Calculated properties

## orthorhombic GeSiCSn (I212121), B(C), substituted fraction x = 1/8
r²SCAN results
lattice constant a: 5.179 Å
unit-cell edge length b: 5.331 Å
c: 10.50 Å
average of the 2 shortest interatomic distances from the doping site: 2.028 Å
change in cell volume per atom: 1.082 %

## rhombohedral KSrBr3 (R-3)
HSE results
lattice constant a: 7.978 Å
c: 21.87 Å

## rhombohedral GeAs2Te4 (R-3m), 2D slab, 2 ML
rVV10 results
effective mass of electrons: 0.06 m0

## trigonal Sc3Ir2Ga3 (P31m), Lu(Sc), substituted fraction x = 1/9
vdW-DF-C09 results
mean density of states in a window of roughly ±0.4 eV centred on EF: 0.603 states/eV per atom

## monoclinic Hf2TeSe5 (Pm)
HSE06+D3(BJ) results
volume: 23.2 A^3/atom

## orthorhombic Mg3Ga (Pmmn), Hg(Ga), substituted fraction x = 1/8
GGA-PBEsol results
ΔE_sub: -0.46 eV

## tetragonal CaMgIn (P4/nmm)
MACE-MPA-0 (machine-learned potential) results
heat of formation: -0.33 eV atom⁻¹

## Sr2BiI, (11-20) slab, roughly 10 angstroms thick, using the ordered phase's crystallographic axes, outermost bismuth atoms replaced by phosphorus
BLYP results
IP: 2.49 eV

## FeVO4 (I-4m2), neutral Fe-on-V antisite, 24-atom cell
HSEsol results
calculated energy gap between occupied and unoccupied states: 2.038 eV
total spin moment ms of the cell: 3 μ_B
maximum local spin moment: 3.830 μ_B

## monoclinic SnPtS3Se (Cm), 2D slab, 3 ML
SevenNet-0+D3(BJ) (machine-learned potential) results
energy of cleavage: 0.44 J m⁻²

## orthorhombic cadmium(II) telluride (Pbca)
Stillinger-Weber (force field) results
volume: 37.4 A^3/atom
expt.: CdTe (F-43m): volume = 34.01 Å³/atom (diffraction)

## hexagonal CaYNi2As2 (P63/mmc), Y(Ca)^{0}, relative to the pure elements, supercell of 36 atoms
HSE results
remark: doubtful: it includes the strain energy of another functional's geometry
formation energy E_f: -0.90 eV

## TaWReS6, Cl(S) (next to 1 Re and 2 W) in a sheet, substituted fraction x = 1/30
r²SCAN results
remark: doubtful
EA: 4.55 eV

## trigonal Ta2W2SSe7 (P3m1)
r2SCAN+D3(BJ) results
lattice constant a: 3.356 Å
c: 25.80 Å

## In2GaTe3 (I4/mmm), (100) surface, 6.4 Å film
MACE-MPA-0 (machine-learned potential) results
specific surface energy: 0.28 J m⁻²

## monoclinic Ca2LaSbO6 (P21/c), (001) facet, 16.5-Å-thick slab
HSE results
remark: doubtful: the cells may differ in a second way, such as a distortion that only some of them made, so their differences needn't come from the stated change
calculated direct band gap: 4.401 eV

## Ta2NbWSi8 (P2/m), V substituting for Ta (site 2 of 2), 1 in 8
r²SCAN results
lattice constant a: 6.519 Å
unit-cell edge length b: 3.238 Å
c: 8.672 Å
average of the 10 shortest interatomic distances from the doping site: 2.625 Å
change in cell volume per atom: -0.738 %

## Sc2TiO5 (Cmc21)
SOGGA results
calculated widest band gap in the vicinity of the Fermi level: 3.261 eV
calculated energy gap between occupied and unoccupied states: 3.261 eV

## Ba3HfSn2O9 (P-3m1), Sr substituting for Ba (site 2 of 2), 1 in 9
r²SCAN results
lattice constant a: 5.852 Å
c: 7.169 Å
average of the 12 shortest interatomic distances from the doping site: 2.896 Å
change in cell volume per atom: -0.534 %

## Hf2TiRh3 (P4/mmm)
r²SCAN results
lattice constant a: 3.087 Å
c: 10.28 Å
ρ_calc: 12.09 g cm⁻³
mean nearest-neighbor separation: 2.740 Å
shortest interatomic distance d_min: 2.661 Å

## AgBiSnS4 (Imma), Sb substituting for Sn, 1 in 4
GGA-PBEsol results
ΔE_sub: 0.85 eV

## SnSi6 (Cm), neutral Sn vacancy (site 1 of 2), 42-atom cell
GGA-PBEsol results
remark: doubtful
total spin moment ms of the cell: 0.191 μ_B
maximum local spin moment: 0.012 μ_B

## Hg4ZnSe2Te3 (Imm2), (100) surface, 6.6 Å film
GGA-PBEsol results
calculated direct band gap: 0.646 eV

## orthorhombic Pd2B (Pnnm), (110) facet, 13.8-Å-thick slab
vdW-DF results
remark: doubtful: it includes the strain energy of another functional's geometry
specific surface energy: 1.25 J m⁻²

## cubic TaMoNiAl (F-43m), (110) facet, 6.5-Å-thick slab
GGA-PBEsol results
work function: 4.56 eV

## triclinic MgPb3Sn2Te6 (P-1), Sn(Te)^{0} (next to 2 Mg, 3 Pb and 1 Sn), relative to the pure elements, supercell of 36 atoms
AM05 results
remark: doubtful: it includes the strain energy of another functional's geometry
formation energy E_f: 2.16 eV

## HfTiSe3Te (P21/m), neutral Te-on-Hf antisite, 24-atom cell, from the pure elements
r²SCAN results
remark: doubtful: it includes the strain energy of another functional's geometry
formation energy E_f: 4.76 eV

## double perovskite La2CoPtO6, (010) facet, 5.8-Å-thick slab
HISS results
remark: doubtful: it includes the strain energy of another functional's geometry
specific surface energy: 1.49 J m⁻²

## tetragonal U2N2Te (I4/mmm), (101) facet, 3.7-Å-thick slab
PBEsol+D3(BJ)-ATM results
specific surface energy: 1.73 J m⁻²

## beta-MoGe2 (I4/mmm), Y substituting for Mo, 1 in 9
GGA-PBEsol results
ΔE_sub: 0.51 eV

## orthorhombic Mg3ZrAu2 (Pmc21)
GGA-PBEsol results
lattice constant a: 4.600 Å
unit-cell edge length b: 8.449 Å
c: 5.825 Å
ρ_calc: 8.187 g cm⁻³
mean nearest-neighbor separation: 2.786 Å
shortest interatomic distance d_min: 2.716 Å

## tetragonal Sc3Rh2Al (P4/mmm), (101) facet, 12.3-Å-thick slab
r²SCAN results
work function: 3.56 eV